Simulation summary

Compound & Symmetry & System & Method & Result & observed \\
\hline
ZnSiN₂ & P3m1, No. 156 & +2% (0001) biaxial strain, out-of-plane dimension fixed & DFT-PBEsol & mean distance to the nearest neighbour 1.796 Å; shortest distance from Zn to its first shell of neighbours 1.955 Å; longest distance from Zn to its first shell of neighbours 2.111 Å & - \\
CsCl-type CuSc & - & - & DFT-r2SCAN & phonon-limited resistivity at 300 K 21.9 μΩ cm & - \\
half-Heusler ZrCoSb & - & - & DFT-r2SCAN & volume 18.6 Å³/atom & - \\
c-Si & - & - & DFT-PBEsol & Poisson's ratio (Hill average) 0.231; longitudinal speed of sound in a polycrystal 8.695 km/s; transverse speed of sound in a polycrystal 5.145 km/s; elastic Debye temperature 624.7 K & Poisson's ratio 0.22 (polycrystal, polysilicon), longitudinal speed of sound 9 km/s (cubic), transverse speed of sound 5.39 km/s (single crystal), Debye temperature 658 K (diamond) \\
Ti₂PtAl & P3m1, No. 156 & - & DFT-PBE & density of states within about 0.2 eV of the Fermi level 0.780 states/eV per atom; mean Fermi velocity 2.451 10⁵ m/s & - \\
rock-salt CaO & Fm3̄m, No. 225 & 10 GPa & DFT-PBEsol & volume 12.6 Å³/atom & CaO (Fm-3m) at ambient pressure: volume 13.97 Å³/atom (293 K, diffraction) \\
WIr2Ti & P4/mmm & - & DFT-r2SCAN & bulk modulus 294 GPa & - \\
TiRu₂ & Cmmm, No. 65 & - & DFT-PBEsol & density 9.861 g/cm³; mean distance to the nearest neighbour 2.625 Å; lattice constant a 3.855 Å; lattice constant b 11.79 Å; lattice constant c 3.706 Å; mean distance from the Ru site to its 12 nearest neighbours 2.701 Å & - \\
LaCu₂Si₂ & I4/mmm, No. 139 & - & DFT-PBE & density of states within about 0.2 eV of the Fermi level 0.284 states/eV per atom & - \\
cubic diamond (C) & - & +1% isotropic strain within the (001) plane & DFT-PBE & mean electron mass 0.42 m_e & unstrained C (diamond, Fd-3m): electron mass 0.386 m_e (single crystal, conductivity, time-resolved cyclotron resonance) \\
3C-SiC & - & +3% (110) biaxial strain, out-of-plane dimension fixed & DFT (LDA) & mean electron mass 0.30 m_e & unstrained SiC (zincblende, F-43m): electron mass 0.31 m_e \\
LiF & Fm-3m & at 3 GPa & DFT-r2SCAN & theoretical smallest direct gap 10.97 eV & LiF (Fm-3m) at ambient pressure: band gap 13.6 eV (direct) \\